Computed values

intermetallic HfNbMnCo in F-43m; r2SCAN meta-GGA; volume per atom: 15.0 Å^3/atom
BaSr3Ni2H8 (barium strontium nickel hydride) in Amm2; HSE06 hybrid DFT; volume per atom: 15.1 Å^3/atom
intermetallic RuCoNi in Pmm2; DFT (PBEsol); volume per atom: 11.5 Å^3/atom
Ba3NiRu2Ir3As6 in F222; DFT (PBEsol); volume per atom: 20.6 Å^3/atom
1T-PdS2; rVV10; volume per atom: 18.3 Å^3/atom [measured: PdS2 (Pbca): volume = 18.99 Å³/atom (diffraction)]
Ag3SiTe4 in Pmn21; DFT (PBEsol); volume per atom: 29.3 Å^3/atom
Fe4Co5 in I4/mmm; r2SCAN meta-GGA; volume per atom: 11.3 Å^3/atom
Ba2AsH in P4/nmm; PET-MAD-S 1.6 (machine-learned potential); volume per atom: 28.9 Å^3/atom
BaY2O2 (barium yttrium oxide) in I4/mmm; SevenNet-0 (machine-learned potential) (remark: doubtful: it relaxed to a cell whose proportions differ from the given one's by over 8%); volume per atom: 26.6 Å^3/atom
intermetallic RuRh2Ga3 in P4/mmm; DFT (PBEsol); volume per atom: 13.4 Å^3/atom
intermetallic Cu6Pd2Sn3 in C2/m; DFT (PBEsol); volume per atom: 14.6 Å^3/atom
Ba4Zn2N2AsP in Pm; PET-OMat-S (machine-learned potential); volume per atom: 26.4 Å^3/atom